Calculations on substitutional Se on the N site (Se(N)) in ZnCN2 [C2] (1-in-16 replacement) with DFT-r2SCAN yield a substitution energy of 2.53 eV.

With DFT (LDA), we obtain for Heusler VNi2Ga an electronic density of states near the Fermi level (within about 0.2 eV) of 0.928 states/eV per atom and a Fermi-surface average of vF of 2.252 10⁵ m/s.

Calculations on a neutral Pt vacancy (site 2 of 4) in Pt2Cu [P-1] (36-atom cell, Pt-rich) with r2SCAN+SOC (remark: doubtful: it includes the strain energy of another functional's geometry) yield a defect formation enthalpy ΔHf of 1.30 eV.

With DFT-HSE06, we obtain for the (010) face of sodium indium oxide (Na5InO4) [Pmmn] (11.4-Å-thick slab) an average nearest-neighbor distance of 2.157 Å, a film thickness (nucleus to nucleus) of 10.86 Å and a shortest interatomic contact of 2.032 Å.

Calculations on Co2B [I4/mcm] with DFT-PBEsol yield an electronic density of states near the Fermi level (within about 0.4 eV) of 1.071 states/eV per atom, a DOS spin polarization near EF of -47.67 % and a highest spin magnetic moment among all atomic sites of 0.921 μB. In experiments on Co2B (I4/mcm), the ordered moment is 0.76 μB (tetragonal I4/mcm, for Co, magnetization).

With r2SCAN+D3(BJ)+SOC, we obtain for S substituting for Br (next to 3 Na and 3 Sn) in a sheet of NaSnBr3 (1 in 12) a substitution energy of 1.76 eV.

With DFT (LDA), we obtain for In substituting for Al in Ca2PdAl3 [R-3m] (1 in 12) an electronic density of states near the Fermi level (within about 0.4 eV) of 0.493 states/eV per atom.

Calculations on Mg7Sn [I4/mmm] with MACE-MPA-0 (machine-learned potential) yield a formation energy per atom of -0.05 eV atom⁻¹.

With HISS+SOC, we obtain for tantalum cobalt silicide (Ta4CoSi) [I422] a calculated VBM–CBM gap of 0.00 eV.

Calculations on calcium palladium tin germanide (Ca2Pd2SnGe3) [Cm] with DFT-PBEsol yield an electronic density of states near the Fermi level (within about 0.4 eV) of 0.346 states/eV per atom and a ΔH_mix relative to CaPdSn2 (Cmcm) and CaPdGe2 (Cmcm) of 11.84 meV/atom.

Calculations on the (010) surface of IrPTe [Pmn21] (19.6 Å film) with DFT-PBEsol yield an electron work function of 4.81 eV.

With DFT-HSE06, we obtain for Mn substituting for Rh in ScRh2CoB [P4/mmm] (1 in 12) an electronic density of states near the Fermi level (within about 0.4 eV) of 0.223 states/eV per atom, a DOS spin polarization near EF of 1.47 %, a total spin moment ms of the cell of 10.58 μB and a highest spin magnetic moment among all atomic sites of 2.855 μB.

Calculations on intermetallic Nb7Ir6 [R-3m] with DFT (LDA) (remark: doubtful: it includes the strain energy of another functional's geometry) yield a formation energy per atom of -0.47 eV atom⁻¹.

With HSE12, we obtain for W substituting for Ta (site 1 of 2) in 4Hc-TaSe2 [P63mc] (1 in 12) an electronic density of states near the Fermi level (within about 0.4 eV) of 0.493 states/eV per atom.

Calculations on substitutional Cl on the S site (Cl(S)) in lautite (CuAsS) (1-in-8 replacement) with PET-OMat-S (machine-learned potential) yield a substitution energy of 0.15 eV.

With DFT-HSE06, we obtain for a neutral S vacancy (next to 2 Ag and 3 Cr) in Ag2Cr3TaS8 [P2/m] (28-atom cell, from the pure elements) (remark: not the ground state; doubtful: it includes the strain energy of another functional's geometry) a defect formation enthalpy ΔHf of 2.26 eV.

Calculations on the (110) face of lutetium zirconium oxide (Lu2Zr2O7) [C2/m] (16.3-Å-thick slab) with HISS (remark: doubtful: it includes the strain energy of another functional's geometry) yield a surface energy σ of 1.32 J m-2.

Calculations on the intermetallic Sc3Pd2Zn (110) surface [P4/mmm] (4.7-Å-thick slab) with DFT-HSE06 yield an electron work function of 3.44 eV.

With DFT-PBEsol, we obtain for substitutional Al on the Pb site (Al(Pb)) (site 3 of 3) in Pb3Cd4S5Se2 [P1] (1-in-6 replacement) a cell length a of 3.994 Å, a b of 6.947 Å, a cell length c of 11.92 Å and a ΔV_atom/V_atom of -1.135 %.

With r2SCAN+rVV10, we obtain for the (110) face of potassium strontium bromide (KSrBr3) [Cmcm] (12.6-Å-thick slab) an ionization potential (IP) of 6.66 eV.

Calculations on Ag8Au2Sn2BiSb3 [Fmm2] with DFT-r2SCAN yield an avg. distance from Bi to its 12 NNs of 3.122 Å.

Calculations on substitutional P on the In site (P(In)) in cubic InAs [F-43m] (1-in-16 replacement) with DFT-HSE06 (remark: doubtful: it includes the strain energy of another functional's geometry) yield a substitution energy of 2.77 eV.

With DFT (LDA), we obtain for a (110) slab of potassium copper oxide (K2CuO2) (≈11-Å-thick layer with the outermost Cu substituted by Hg, indices in the ordered crystal's lattice basis) an electron work function of 3.58 eV.

Calculations on intermetallic La6RhSn2 [P-62m] with DFT-PBEsol yield a wavenumber of the lowest-lying optical phonon at the Brillouin zone centre (negative if imaginary) of 33.78 cm^-1.